Calculated properties

Calculations on PbZn4S2Te3 (Cm) (on the lattice of CdZn4S2Te3) with r2SCAN yield a hole conductivity effective mass (directional harmonic mean) of 0.943 m₀.
With r²SCAN+D3(BJ), we obtain for C10H6B2F4N4 (No. 12) (remark: doubtful) a hole conductivity effective mass (directional harmonic mean) of 2.271 m₀.
With SCAN+rVV10, we obtain for Li2HgGeS2Se2 (Fmm2) (-2% biaxial strain in the (001) plane) (remark: doubtful) a hole conductivity effective mass (directional harmonic mean) of 1.012 m₀.
With LDA, we obtain for indium bismuth selenide (InBiSe2) (No. 160) (+0.5% uniaxial strain along [1-100]) (remark: doubtful: the k-points may have missed a band edge, or a crossing of bands) a hole conductivity effective mass (directional harmonic mean) of 0.123 m₀.
With mBJ, we obtain for Nb2SbO7F (No. 65) (+1.5% biaxial strain in the (001) plane) (remark: doubtful) a hole conductivity effective mass (directional harmonic mean) of 2.872 m₀.
Calculations on Pb3Zn2S2Te3 (Imm2) with BEEF-vdW yield a hole conductivity effective mass (directional harmonic mean) of 0.519 m₀.
Calculations on Li4HF3 (No. 221) (+1.5% uniaxial strain along [111], other dimensions held) with HLE17 (remark: doubtful: the differences between the cells may be largely numerical noise or rounding) yield a hole conductivity effective mass (directional harmonic mean) of 3.212 m₀.
Calculations on lutetium tantalum selenide (LuTaSe4) (No. 13) with r2SCAN yield a hole conductivity effective mass (directional harmonic mean) of 0.339 m₀ and a median of the energy distribution of optical transitions of 3.374 eV.
Calculations on LiGe2P3 (No. 9) with TASK yield a hole conductivity effective mass (directional harmonic mean) of 0.323 m₀.
Calculations on CuAg2PO4 (No. 1) (+1.6% uniaxial strain along [001]) with LAK yield a hole conductivity effective mass (directional harmonic mean) of 2.868 m₀.
Calculations on barium scandium oxide (Ba2Sc2O5) (No. 123) with PBEsol (remark: doubtful) yield a hole conductivity effective mass (directional harmonic mean) of 1.163 m₀.
Calculations on rhombohedral WS2 (+1.5% shear strain between [1-100] and [11-20]) with GFN1-xTB (tight binding) yield a hole conductivity effective mass (directional harmonic mean) of 0.601 m₀, a strain energy Es of 1.000 meV per atom and a stress in shear of 1.259 GPa. In the lab, WS2 (single layer, P63/mmc) shows a hole mass of 0.39 m_e (monolayer, film, 300 K, parabolic fit of ARPES bands).
Calculations on C10H8BrN3O2 (No. 11) with r2SCAN (remark: doubtful: the k-points may have missed a band edge, or a crossing of bands) yield a hole conductivity effective mass (directional harmonic mean) of 4.803 m₀.
With mBEEF, we obtain for KAsO3 (No. 71) (remark: doubtful) a hole conductivity effective mass (directional harmonic mean) of 2.917 m₀.
Calculations on anticotunnite Li2O (+3% biaxial strain in the (100) plane, other dimensions held) with r2SCAN yield a hole conductivity effective mass (directional harmonic mean) of 1.578 m₀.
With SCAN, we obtain for ZrMgLiNaSe4 (No. 10) a hole conductivity effective mass (directional harmonic mean) of 0.495 m₀.
Calculations on KBi2NbO6 (R3) with LDA (remark: doubtful) yield a hole conductivity effective mass (directional harmonic mean) of 2.201 m₀.
With PBEsol, we obtain for SnMg3Se2Te2 (No. 160) (+2.4% biaxial strain in the (11-20) plane) a hole conductivity effective mass (directional harmonic mean) of 0.489 m₀, a strain energy Es of 8.413 meV per atom and an average in-plane stress (tensile positive) of 2.224 GPa.
With PBEsol, we obtain for orthorhombic LuLaO3 (-2.4% biaxial strain in the (100) plane) a hole conductivity effective mass (directional harmonic mean) of 1.093 m₀, a strain energy Es of 14.09 meV per atom and an average in-plane stress (tensile positive) of -6.502 GPa.
With AM05, we obtain for cubic CaSiO3 perovskite (Pm-3m) (-1.5% biaxial strain in the (001) plane) (remark: doubtful) a hole conductivity effective mass (directional harmonic mean) of 0.870 m₀.
With HSE06, we obtain for magnesium lanthanum tantalum oxide (Mg2LaTaO6) (No. 148) (+1% uniaxial strain along [11-20]) (remark: doubtful) a hole conductivity effective mass (directional harmonic mean) of 2.505 m₀.
With HSE06, we obtain for francium rubidium manganese fluoride (FrRbMnF5) (No. 47) a hole conductivity effective mass (directional harmonic mean) of 2.620 m₀, a Hill shear modulus of 10.87 GPa, a modulus of elasticity (Hill average) of 27.85 GPa, a largest single-site spin moment (m_max) of 3.465 μB, a νH of 0.281 and a polycrystalline longitudinal elastic wave velocity vl of 2.842 km s⁻¹.
Calculations on vacancy-ordered double perovskite Rb2SeBr6 (No. 225) (at 2 GPa) with TASK yield a hole conductivity effective mass (directional harmonic mean) of 1.598 m₀.
Calculations on SnHgSeTe (No. 186) with LDA (remark: doubtful: the gap is so narrow that the bands may be inverted) yield a hole conductivity effective mass (directional harmonic mean) of 0.303 m₀.
Calculations on zinc hafnium nitride (ZnHfN2) (No. 141) with GLLB-SC yield a hole conductivity effective mass (directional harmonic mean) of 0.631 m₀.
Calculations on ordered Ge0.5Si2.5N4 (No. 216) with PBEsol yield a hole conductivity effective mass (directional harmonic mean) of 0.767 m₀.
With HSE06, we obtain for AgBC4PN3 (No. 160) (+2.4% uniaxial strain along [11-20]) (remark: doubtful) a hole conductivity effective mass (directional harmonic mean) of 2.645 m₀.
Calculations on C7H5Br2NO2 (No. 2) (-3% uniaxial strain along [001], other dimensions held) with r²SCAN+D3(BJ) yield a hole conductivity effective mass (directional harmonic mean) of 2.593 m₀.
Calculations on h-WO3 (No. 191) (-1% biaxial strain in the (11-20) plane) with r2SCAN (remark: doubtful) yield a hole conductivity effective mass (directional harmonic mean) of 1.818 m₀.
With r2SCAN, we obtain for HgCu2SiTe3S (No. 7) a hole conductivity effective mass (directional harmonic mean) of 0.263 m₀.
With optB88-vdW, we obtain for C2N2O6S2 (C2/c) (remark: doubtful) a hole conductivity effective mass (directional harmonic mean) of 6.447 m₀.
With r²SCAN+D3(BJ)-ATM, we obtain for C7H4BrNSe (No. 4) (remark: doubtful) a hole conductivity effective mass (directional harmonic mean) of 3.953 m₀.